{"compound": "trigonal ordered InSe0.5S0.5", "space_group": "P-3m1", "method": "DFT-LDA", "remark": "doubtful: the gap is so narrow that the bands may be inverted", "directional harmonic mean hole mass ⟨1/mh*⟩⁻¹ [m_e]": 0.107}
{"compound": "orthorhombic Al3B8Mg", "space_group": "Pmmm", "system": "Mg_Al^× (site 2 of 2), 48-site supercell, all Δμ = 0 relative to the elemental phases", "method": "DFT (PBE)", "remark": "doubtful: it includes the strain energy of another functional's geometry", "defect formation energy [eV]": -0.47}
{"compound": "double perovskite MgO6Sr2W", "space_group": "I4/m", "system": "(100) surface, 5.5 Å thick film", "method": "DFT (r2SCAN)", "ionization potential (IP) [eV]": 5.00}
{"compound": "zinc-blende AlP", "space_group": "F-43m", "method": "DFT (PBEsol)", "V/N [Å^3/atom]": 20.5}
{"compound": "rhombohedral Al3Cu2", "space_group": "R-3m", "method": "DFT (PBE)", "V/N [Å^3/atom]": 14.4}
{"compound": "rhombohedral GeSSeSn", "space_group": "R3m", "system": "(11-20) surface, 4.0 Å thick film", "method": "DFT-LDA", "ionization potential (IP) [eV]": 5.02}
{"compound": "AsBrSb4Te4", "system": "Vac_Te^× (site 1 of 4) in a sheet, supercell of 20 atoms", "method": "DFT (PBEsol)", "remark": "doubtful", "electron affinity (EA) [eV]": 5.12}
{"compound": "KAuF4", "space_group": "I4/mcm", "system": "Cl substituting for F, 1 in 16", "method": "DFT (PBE)", "a-axis length [Å]": 6.341, "lattice parameter c [Å]": 11.58, "average distance from the impurity site to its closest neighbour [Å]": 2.251, "volume change per atom [%]": 4.633}
{"compound": "orthorhombic Bi2Ca", "space_group": "Cmcm", "system": "(001) surface, 9.0 Å thick film", "method": "DFT-LDA", "remark": "doubtful: it includes the strain energy of another functional's geometry", "surface energy [J m⁻²]": 0.63}
{"compound": "CoAl", "space_group": "R-3m", "system": "(10-10) surface, 6.3 Å film", "method": "DFT-LDA", "net magnetization [μ_B/atom]": 0.25}
{"compound": "rhombohedral AlGaO6Sc2", "space_group": "R3", "method": "DFT (PBEsol)", "electron band mass [m_e]": 0.63}
{"compound": "α-cristobalite SiO2", "space_group": "P41212", "system": "(001) surface, 6.9 Å film", "method": "hybrid DFT (HSE06)", "electron affinity (EA) [eV]": 3.80, "expt.": "SiO2 (amorphous): electron affinity = 0.9 eV (300 K, approximate)"}
{"compound": "trigonal ordered In0.5Ga0.5Sb", "space_group": "P3m1", "system": "(11-20) surface, 4.4 Å thick film", "method": "PBE+D3(BJ)", "remark": "doubtful: it includes the strain energy of another functional's geometry", "surface energy [J m⁻²]": 0.50}
{"compound": "BN", "system": "atomically thin sheet", "method": "HSE06@PBE", "electron affinity (EA) [eV]": 0.98}
{"compound": "antifluorite Li2Se", "method": "HSE06@PBE", "calculated lowest direct band-gap energy E_dir [eV]": 4.352}
{"compound": "Sr2GaTaO6", "space_group": "I4/m", "method": "DFT (PBEsol)", "a-axis length [Å]": 5.549, "lattice parameter c [Å]": 7.935, "expt.": "a = 5.577 Å (X-ray powder diffraction)"}
{"compound": "ScAlInGaO6", "space_group": "R3", "method": "SevenNet-l3i5 (machine-learned potential)", "V/N [Å^3/atom]": 10.9}
{"compound": "TaMo2ReS8", "space_group": "Pmm2", "method": "r2SCAN+D3(BJ)", "electronic density of states near the Fermi level (within about 0.4 eV) [states/eV per atom]": 0.355}
{"compound": "D019 Fe3Sn", "space_group": "P63/mmc", "system": "Zn substituting for Sn, 25% Zn", "method": "LAK", "electronic density of states near the Fermi level (within about 0.4 eV) [states/eV per atom]": 0.508, "spin polarization ratio near the Fermi energy [%]": -39.38, "total magnetic moment per cell [Bohr magnetons]": 32.06, "largest local spin magnetic moment μ_spin [Bohr magnetons]": 2.817}
{"compound": "PtCu5", "space_group": "Cmmm", "system": "(010) surface, 5.4 Å film", "method": "DFT (r2SCAN)", "remark": "doubtful", "electron work function [eV]": 4.51}
{"compound": "NaLi2Bi3S6", "space_group": "C2/m", "method": "DFT (PBEsol)", "calculated VBM–CBM gap [eV]": 1.31}
{"compound": "monoclinic Al2InN6Sc3", "space_group": "C2/m", "method": "MACE-MPA-0 (machine-learned potential)", "ΔEf [eV atom⁻¹]": -1.27}
{"compound": "rhombohedral CdO3Zr", "space_group": "R3c", "method": "DFT-LDA", "V/N [Å^3/atom]": 12.6}
{"compound": "In2GaAlP4", "space_group": "Pm", "method": "PET-OMAD-S (machine-learned potential)", "ΔE_mix vs. Amm2 In3AlP4 and Amm2 Ga3AlP4 [meV atom⁻¹]": 19.00}